DFT results

Within HSE06+D3, Sb₂S₂Se (R-3m, rhombohedral) (-0.75% biaxial strain in the (0001) plane) is found to have a calculated electronic band gap of 1.04 eV. Experiment gives Sb2S2Se (alloy, Pnma) a band gap of 1.42 eV (film, optical transmission).
Within PET-MAD-S 1.6+D3(BJ) (machine-learned potential), KAg₂RhF₆ (R-3, rhombohedral) is found to have an average volume per atom of 15.2 Å3/atom.
Within HSE06, LiAgZnIn (F-43m, cubic) is found to have a calculated electronic band gap of 0.00 eV.
Mg2Hg2ZnS5 (R3m) was studied in PBEsol (remark: without LO-TO splitting), where its highest Γ-point phonon frequency equals 385 cm^-1.
Within PBEsol, Nb₅V₂ (R-3m, rhombohedral) is found to have an average volume per atom of 16.3 Å3/atom.
AlBN2 (P3m1) (at 2 GPa) was studied in LDA, where its calculated direct band gap equals 5.277 eV.
Within PET-OMAD-S (machine-learned potential), Y₄AgAl₃ (Pmmm, orthorhombic) (remark: without LO-TO splitting) is found to have a highest Γ-point phonon frequency of 264 cm^-1.
Lu₂Si₂O₇ (Fd-3m, cubic) was studied in MACE-MPA-0 (machine-learned potential), where its bulk modulus B equals 224 GPa.
Ga₃Al₂AsSb₄ (Imm2, orthorhombic) (+1.5% uniaxial strain along [010]) was studied in PBEsol, where its elastic strain energy equals 1.566 meV per atom and its σ (uniaxial, tension positive) equals 1.206 GPa.
Within PET-MAD-S 1.6 (machine-learned potential), LiBeZrAu (F-43m, cubic) is found to have a lowest Γ-point phonon frequency excluding acoustic modes (imaginary reported as negative) of 178.0 cm^-1.
Within LDA, Zn₄SnGeO₈ (F-43m, cubic) (remark: doubtful: it includes the strain energy of another functional's geometry) is found to have a formation energy of -1.75 eV per atom.
MgTiCuZn (F-43m, cubic) was studied in PBEsol, where its average DOS within approximately ±0.2 eV of the Fermi level equals 0.530 states/eV per atom and its average Fermi velocity equals 4.137 10⁵ m/s.
Within HSE06, BSiAsN₄ (R3, rhombohedral) (on the lattice of BSiPN4) is found to have an average nearest-neighbour interatomic distance of 1.482 Å and an average of the 4 shortest interatomic distances from the As site of 1.713 Å.
zinc-blende AlN (-1% biaxial strain in the (001) plane) was studied in GW (G₀W₀@PBE), where its calculated electronic band gap equals 4.60 eV. When unstrained AlN (zincblende, F-43m) is measured, the band gap is 5.34 eV.
Au2BrI (P42cm) was studied in r2SCAN+D3(BJ), where its average volume per atom equals 29.9 Å3/atom.
Within HSE06, rutile SnO₂ is found to have a calculated electronic band gap of 2.79 eV. Experimentally, it has a band gap of 3.7 eV (n-type).
Pb4Bi2O (I4/mmm) was studied in PBEsol, where its bulk modulus B equals 52 GPa.
RhAuCuZn (Pmmm, orthorhombic) was studied in rMS-RPBEl, where its formation energy equals -0.20 eV per atom.
Within PBEsol, ZnGa₂SiN₄ (Pmm2, orthorhombic) is found to have a formation energy of -0.65 eV per atom.
Within WC, ZrTi2PdO (I4/mcm) is found to have an average DOS within approximately ±0.2 eV of the Fermi level of 0.845 states/eV per atom.
Ti2MoAl5 (Pmmm) was studied in PBEsol, where its formation energy equals -0.35 eV per atom.
Within HSE06, YSi₂ (C2/m, monoclinic) is found to have an average DOS within approximately ±0.2 eV of the Fermi level of 0.280 states/eV per atom.
Within LDA, MgSnPAs (Cc, monoclinic) is found to have a formation energy of -0.29 eV per atom.
Within LDA, Cd₂HgMgSSe₃ (Pm, monoclinic) is found to have a hole effective mass (harmonic mean over directions) of 0.177 mₑ and an energy of mixing ΔE_mix (reference states: Cd₃MgSSe₃ and Hg₃MgSSe₃, both in space group Pm) of 3.041 meV per atom.